First-principles data

* TiNiGe (Pnma): MACE-MPA-0 (machine-learned potential) (remark: without LO-TO splitting) maximum zone-center phonon frequency (no LO-TO splitting) 283 cm-1
* H (Pa-3), 2 GPa: rVV10 (remark: without LO-TO splitting) maximum zone-center phonon frequency (no LO-TO splitting) 4357 cm-1; vs experimental value: H2 (P63/mmc) at ambient pressure: highest zone-centre phonon = 4150 cm⁻¹ (coherent Raman spectroscopy of the Q1(0) vibron)
* MoGeO<sub>2</sub> (C2/m), -2% (010) biaxial strain: r2SCAN (remark: without LO-TO splitting) maximum zone-center phonon frequency (no LO-TO splitting) 609 cm-1
* NaAg<sub>4</sub>Cl<sub>5</sub> (I4/mmm), +1.5% [001] uniaxial strain, lateral dimensions fixed: PET-MAD-S 1.6+D3(BJ) (machine-learned potential) (remark: without LO-TO splitting) maximum zone-center phonon frequency (no LO-TO splitting) 201 cm-1
* CuSnAs<sub>2</sub> (I-42d): PBEsol (remark: without LO-TO splitting) maximum zone-center phonon frequency (no LO-TO splitting) 247 cm-1
* Mo<sub>4</sub>CoP (I422): PBEsol (remark: without LO-TO splitting) maximum zone-center phonon frequency (no LO-TO splitting) 399 cm-1
* In<sub>2</sub>Ga<sub>6</sub>Se<sub>7</sub>S (P3m1): PET-MAD-S 1.6+D3(BJ) (machine-learned potential) (remark: without LO-TO splitting) maximum zone-center phonon frequency (no LO-TO splitting) 322 cm-1
* Pt3Mg (Pm-3m): r2SCAN (remark: without LO-TO splitting) maximum zone-center phonon frequency (no LO-TO splitting) 273 cm-1
* CaO2 (Immm), -0.75% biaxial strain in the (100) plane: PBEsol (remark: without LO-TO splitting) maximum zone-center phonon frequency (no LO-TO splitting) 906 cm-1
* AgTlTe (Pnma): PBEsol (remark: without LO-TO splitting) maximum zone-center phonon frequency (no LO-TO splitting) 142 cm-1
* double perovskite Ba<sub>2</sub>ZnWO<sub>6</sub>, +3.6% (110) biaxial strain, out-of-plane dimension fixed: HSE06 (remark: without LO-TO splitting) maximum zone-center phonon frequency (no LO-TO splitting) 786 cm-1; vs experimental value: unstrained Ba2ZnWO6 (Fm-3m): highest zone-centre phonon = 822 cm⁻¹ (powder, Raman)
* beta-Ga2O3 (C2/m), -2% biaxial strain in the (001) plane: r2SCAN (remark: without LO-TO splitting) maximum zone-center phonon frequency (no LO-TO splitting) 773 cm-1; vs experimental value: unstrained Ga2O3 (monoclinic beta, C2/m): highest zone-centre phonon = 766.7 cm⁻¹ (single crystal, 300 K, Raman scattering)
* Ir4Cu3 (R3), at 5 GPa: HSE06 (remark: without LO-TO splitting) maximum zone-center phonon frequency (no LO-TO splitting) 235 cm-1
* Hf<sub>2</sub>TiO<sub>6</sub> (P-3m1): HSE06+D3(BJ) (remark: without LO-TO splitting) maximum zone-center phonon frequency (no LO-TO splitting) 601 cm-1
* Ta<sub>5</sub>Fe (P4/mmm): PET-OMat-S (machine-learned potential) (remark: without LO-TO splitting) maximum zone-center phonon frequency (no LO-TO splitting) 215 cm-1
* HfZrV2Ge2 (I4mm): PBEsol (remark: without LO-TO splitting) maximum zone-center phonon frequency (no LO-TO splitting) 293 cm-1
* Zn<sub>4</sub>SbPN<sub>6</sub> (Cm): PBEsol (remark: without LO-TO splitting) maximum zone-center phonon frequency (no LO-TO splitting) 891 cm-1
* Zr<sub>4</sub>TiAg (P4/mmm): PET-OMat-S (machine-learned potential) (remark: without LO-TO splitting) maximum zone-center phonon frequency (no LO-TO splitting) 208 cm-1
* MgC<sub>2</sub> (P4<sub>2</sub>/mnm): vdW-DF-cx (remark: without LO-TO splitting) maximum zone-center phonon frequency (no LO-TO splitting) 1912 cm-1
* AuCu<sub>2</sub>Zn (I-4m2): MACE-MPA-0 (machine-learned potential) (remark: without LO-TO splitting) maximum zone-center phonon frequency (no LO-TO splitting) 186 cm-1
* PbGe (Pmm2): PBEsol (remark: without LO-TO splitting) maximum zone-center phonon frequency (no LO-TO splitting) 217 cm-1
* ZnSeF (C2), +2.4% (001) biaxial strain, out-of-plane dimension fixed: PBEsol (remark: without LO-TO splitting) maximum zone-center phonon frequency (no LO-TO splitting) 491 cm-1
* NaAgS (P4/nmm): PBEsol (remark: without LO-TO splitting) maximum zone-center phonon frequency (no LO-TO splitting) 251 cm-1
* In<sub>5</sub>PAs<sub>3</sub>Sb (Imm2): PET-OMAD-S (machine-learned potential) (remark: without LO-TO splitting) maximum zone-center phonon frequency (no LO-TO splitting) 291 cm-1
* Rb4Na2PAs (P-6m2): PBEsol (remark: without LO-TO splitting) maximum zone-center phonon frequency (no LO-TO splitting) 157 cm-1
* Rh2O3(II)-type In<sub>2</sub>O<sub>3</sub>: r2SCAN (remark: without LO-TO splitting) maximum zone-center phonon frequency (no LO-TO splitting) 619 cm-1; vs experimental value: In2O3 (cubic bixbyite, Ia-3): highest zone-centre phonon = 628 cm⁻¹ (powder, 300 K, Raman scattering)
* Ba2SrCaTe4 (P2/m): PBEsol (remark: without LO-TO splitting) maximum zone-center phonon frequency (no LO-TO splitting) 166 cm-1
* alpha-Ti (P63/mmc): GFN1-xTB (tight binding) (remark: without LO-TO splitting) maximum zone-center phonon frequency (no LO-TO splitting) 303 cm-1
* VNbO<sub>5</sub> (P4/nmm): BEEF-vdW (remark: without LO-TO splitting) maximum zone-center phonon frequency (no LO-TO splitting) 998 cm-1
* SrSbPO<sub>6</sub> (P312), constrained to the SrSbAsO<sub>6</sub> lattice: PBEsol (remark: without LO-TO splitting) maximum zone-center phonon frequency (no LO-TO splitting) 707 cm-1
* MgAg<sub>2</sub>SiS<sub>4</sub> (I-42m): PET-OMAD-S (machine-learned potential) (remark: without LO-TO splitting) maximum zone-center phonon frequency (no LO-TO splitting) 492 cm-1
* MgCdTe<sub>2</sub> (P-4m2): r2SCAN (remark: without LO-TO splitting) maximum zone-center phonon frequency (no LO-TO splitting) 257 cm-1